Experiment gives MnZn3 (Pm-3m) a volume of 14.38 Å³/atom (diffraction). When L12 MnZn3 (space group Pm-3m) (spins alternating (110) planes) is calculated with PBE, the volume is 13.9 Å^3/atom.

Measurements on unstrained La3NbO7 (Cmcm) find a volume of 15.01 Å³/atom (diffraction). We ran PBE on La<sub>3</sub>NbO<sub>7</sub> (space group Cmcm) (ε_[100] = -3%, uniaxial) and found that its volume is 15.1 Å^3/atom.

We ran revPBE on WNbMo<sub>2</sub> (space group P2/m) and found that its volume is 16.6 Å^3/atom.

When K<sub>2</sub>TlVF<sub>6</sub> (space group Fm-3m) is calculated with PBE, the volume is 19.2 Å^3/atom.

When Hf<sub>5</sub>Zr<sub>2</sub>N<sub>7</sub> (space group C2/m) (at 9 GPa) is calculated with PET-OMAD-S (machine-learned potential), the volume is 11.1 Å^3/atom.

We ran PET-MAD-S 1.6 (machine-learned potential) on Li2NbBiO6 (space group R-3) (-2% biaxial strain in the (11-20) plane) and found that its volume is 10.9 Å^3/atom.

When Fe<sub>3</sub>Co<sub>2</sub>Mn (space group P-3m1) is calculated with PBEsol, the volume is 10.9 Å^3/atom.

We ran MACE-MPA-0 (machine-learned potential) on Pb<sub>2</sub>Sn<sub>2</sub>O<sub>5</sub>Te (space group I422) (at 2 GPa) and found that its volume is 16.9 Å^3/atom.

Experiment gives Pd (Fm-3m) a volume of 14.71 Å³/atom (diffraction). When fcc Pd is calculated with PET-MAD-S 1.6 (machine-learned potential), the volume is 14.9 Å^3/atom.

When unstrained Al (Fm-3m) is measured, the volume is 16.41 Å³/atom (diffraction). We ran PBE on dhcp Al ((0001)-plane biaxial strain: +3%) and found that its volume is 17.0 Å^3/atom.

When Au2S (Pn-3m) is measured, the volume is 21.09 Å³/atom (diffraction). We ran PET-OMAD-S (machine-learned potential) on Au<sub>2</sub>S (space group Pn-3m) and found that its volume is 23.9 Å^3/atom.

Measurements on PtBi (P63/mmc) find a volume of 22.13 Å³/atom (diffraction). When NiAs-type PtBi (space group P6<sub>3</sub>/mmc) is calculated with r2SCAN, the volume is 23.1 Å^3/atom.

When As<sub>2</sub>Te (space group Cmce) (at 6 GPa) is calculated with PBEsol, the volume is 21.2 Å^3/atom.

When In<sub>2</sub>GaSb<sub>3</sub> (space group Imm2) is calculated with PBE+rVV10L, the volume is 33.6 Å^3/atom.

We ran PBEsol on AlInGa4P4As2 (space group Cm) (-1% biaxial strain in the (100) plane) and found that its volume is 21.4 Å^3/atom.

We ran PBE on CuZr (space group Cm) (+0.75% biaxial strain in the (001) plane) and found that its volume is 17.7 Å^3/atom.

When InSn (space group Pm-3m) is calculated with MACE-MPA-0 (machine-learned potential), the volume is 27.3 Å^3/atom.

We ran PET-OMat-S+D3(BJ) (machine-learned potential) on Hg4SSeTe2 (space group P-42m) and found that its volume is 31.4 Å^3/atom.

When GaAlAs2 (space group P3m1) is calculated with MACE-MPA-0 (machine-learned potential), the volume is 23.6 Å^3/atom.

We ran PBE on Sr<sub>2</sub>HfTiO<sub>6</sub> (space group P4/mmm) and found that its volume is 13.2 Å^3/atom.

Experiment gives unstrained Si3N4 (P63/m) a volume of 10.39 Å³/atom (200 K, diffraction). When beta-Si<sub>3</sub>N<sub>4</sub> ((0001)-plane biaxial strain: -1.6%) is calculated with PBEsol, the volume is 10.2 Å^3/atom.

When Ba<sub>2</sub>HfZrO<sub>6</sub> (space group Fm-3m) ((001)-plane biaxial strain: +0.5%) is calculated with PET-OMat-S (machine-learned potential), the volume is 15.1 Å^3/atom.

When GeSiO4 (space group Cmmm) (+2.4% uniaxial strain along [001]) is calculated with PBEsol, the volume is 8.7 Å^3/atom.

We ran PBE on V5Co4As4 (space group I4/m) and found that its volume is 13.1 Å^3/atom.